First-principles data

Task: estimate the PET-OMat-S (machine-learned potential) result for a (11$\bar{2}$0)-oriented trigonal CdSSeZn surface (space group P3m1) (8.2 Å thick film).
Answer: E$_{surf}$ 0.27 J m⁻²

Task: estimate the GGA-PBE result for a neutral H interstitial in SnSi4C5 (space group P3m1) (40-atom cell).
Answer: largest displacement of a host atom 0.272 Å

Task: estimate the GGA-PBEsol result for orthorhombic CLi$_{2}$Sr$_{2}$Te (space group Pmn2$_{1}$).
Answer: unit cell dimension a 4.110 Å, lattice constant b 7.515 Å, lattice constant c 8.452 Å, crystallographic density D$_{x}$ 4.183 g/cc, average nearest-neighbor distance 2.526 Å and minimum nearest-neighbour distance 2.223 Å

Task: estimate the rev-vdW-DF2 result for a sheet of Sn2WCrS8 (space group Pmm2) (2 layers).
Answer: energy of cleavage 0.81 J m⁻²

Task: estimate the HSE result for a (10$\bar{1}$0)-oriented 2H-indium arsenide surface (15.1 Å thick film).
Answer: calculated smallest valence-to-conduction band gap at the same k-point 0.919 eV
In the lab, InAs (wurtzite, P63mc) shows a band gap of 0.48 eV (nanostructure, 10 K, polarized photocurrent spectroscopy).

Q: What does GGA-PBE give for monoclinic C$_{3}$Ge$_{3}$PbSi$_{4}$Sn (space group Cm)?
A: The mean density of states in a window of roughly ±0.4 eV centred on E$_{F}$ is 0.291 states/eV per atom.

Q: What does HSE give for Zn2SeS (space group P-4m2)?
A: The calculated bandgap is 2.83 eV.

Q: What does GGA-PBE give for orthorhombic CuNi$_{2}$Sn (space group Ama2)?
A: The unit cell dimension a is 4.302 Å, the lattice constant b is 9.378 Å, the lattice constant c is 5.339 Å, the crystallographic density D$_{x}$ is 9.239 g/cc, the average nearest-neighbor distance is 2.571 Å and the minimum nearest-neighbour distance is 2.540 Å.

Q: What does GGA-PBEsol give for a (110) film of AuPt (about 8 Å thick, with Li for the outermost Au)?
A: The workfunction is 4.30 eV.

Task: estimate the GGA-PBE result for the (010) surface of Sc3AlN4 (space group C2/m) (7.8 Å film).
Answer: ionization energy 3.49 eV

Task: estimate the GGA-PBE result for orthorhombic AlIn$_{3}$P$_{2}$Sb$_{2}$ (space group Pmm2).
Answer: atomic volume 29.5 Å³ per atom

Q: What does GGA-PBEsol give for orthorhombic Sc4In2AlGaN8 (space group Fmm2)?
A: The calculated bandgap is 1.43 eV.

Task: estimate the GGA-PBEsol result for a (100)-oriented tetragonal Ge$_{2}$LaNi$_{2}$ surface (space group I4/mmm) (6.2 Å thick film) (remark: doubtful).
Answer: mean density of states in a window of roughly ±0.2 eV centred on E$_{F}$ 0.722 states/eV per atom

Task: estimate the GGA-PBEsol result for orthorhombic HfN$_{3}$Sc$_{2}$ (space group Immm).
Answer: crystallographic density D$_{x}$ 7.678 g/cc, average nearest-neighbor distance 2.224 Å, unit cell dimension a 3.166 Å, lattice constant b 4.465 Å, lattice constant c 9.499 Å and average distance d$_{avg}$ from Hf to the 6 nearest atoms 2.221 Å

Task: estimate the DFT-LDA result for a Sb dopant on a S site (SbS) (site 1 of 2) in monoclinic S$_{2}$Se$_{4}$Sn$_{3}$ (space group Cm) (on 1 of 6 sublattice sites) (remark: doubtful: it includes the strain energy of another functional's geometry).
Answer: substitution energy E$_{sub}$ 1.43 eV

Q: What does DFT-LDA give for orthorhombic ordered Hf$_{0.5}$Ti$_{0.5}$Si$_{2}$ (space group Amm2)?
A: The mean density of states in a window of roughly ±0.2 eV centred on E$_{F}$ is 0.240 states/eV per atom.